Computed values

crystal  space group  system  method  result  expt.
Mn-Pd-Fe compound Mn3PdFe3  R3  -  PET-OMat-S (machine-learned potential)  bulk modulus 109 GPa  -
plumbous bromide (PbBr2)  P-3m1  -  GW (G₀W₀@PBE)  theoretical band gap 3.58 eV  PbBr2 (Pnma): optical gap = 3.93 eV (8 K, two-photon excitation spectroscopy)
HfZrTi2N4  Cm  +1.5% uniaxial strain along [010]  PET-MAD-S 1.6 (machine-learned potential)  energy relative to the unstrained cell 2.220 meV/atom; uniaxial stress, positive in tension 4.489 GPa  -
calcium magnesium telluride (CaMgTe2)  P3m1  +2.4% (0001) biaxial strain  PBEsol  lowest optical phonon at the zone centre (negative if imaginary) 32.34 cm⁻¹; mean electronic relative permittivity 5.029; long-wavelength refractive index (mean over directions) 2.243; birefringence (extraordinary less ordinary index) 0.007  -
niobium titanium silicide (NbTi3Si8)  Pmm2  -  PBEsol  volume 14.1 Å³/atom  -
magnesium zinc selenide (MgZnSe2)  P3m1  -  rSCAN  hole mass (harmonic mean over directions) 0.430 m_e  -
HfSiC2  P3m1  -  SevenNet-0 (machine-learned potential)  lowest optical phonon at the zone centre (negative if imaginary) 49.52 cm⁻¹  -
calcium zirconium nickel germanide (CaZrNi4Ge4)  C2/m  -  PBEsol  density of states within about 0.2 eV of the Fermi level 0.705 states/eV per atom  -